Computed values

Formula	Space group	Functional	Remark	Theoretical bandgap energy [eV]	expt.
CuMg14AlO16	Pmmm	HSE06	-	2.67	-
AlLa₃O₆	#36	HSE06	-	5.80	-
Sc3IrZn2	Cmmm	r²SCAN	-	0.00	-
Bi₃Ga₃Y₁₀	#189	r²SCAN	-	0.00	-
Tl₄Te₃Se	#140	HSE06	-	0.00	-
SrSeO4	Pbcn	HSE06	-	4.17	-
Hg₃GeI₂	#64	HSE06	-	1.48	-
AgIn3As2Te2	P-4m2	r²SCANh	-	0.49	-
TiMg₆O₈	#225	r²SCAN	-	4.13	-
CaC2-type BaO₂	-	r²SCAN0	-	4.74	-
orthorhombic InS	#58	r²SCAN+U+rVV10	-	1.41	band gap 1.9 eV (single crystal, 300 K, optical measurements)
Sr₃YB₃O₉	#148	HSE06	-	6.26	-
Pb₃Ba	#166	r²SCAN	-	0.00	band gap 0 eV (a metal, no gap)
MgCu₂SiTeS₃	#8	HSE06	-	2.16	-
MnCuRbS₂	#119	HSE06	-	3.00	-
FeYSi	#129	revTPSS	-	0.00	-
rhombohedral Sb2Te3	R-3m	HSE06	without spin-orbit coupling	0.48	band gap 0.3 eV (tetradymite, 298 K)
orthorhombic VInO₄	-	G0W0 with spin-orbit coupling	-	5.37	-
RbC3O3	C2/m	DD-RSH-CAM with spin-orbit coupling	-	2.31	-
BeCd₃Te₄	#215	HSE06	-	2.10	-
ZnHgMg₂Se₄	#121	HSE06	-	2.09	-
CaSr₄O₅	#87	HSE06	-	4.88	-
AuK₃O	#221	HSE06	-	1.47	-
BiErTe₃	#160	r²SCANh	4f levels left out	1.71	-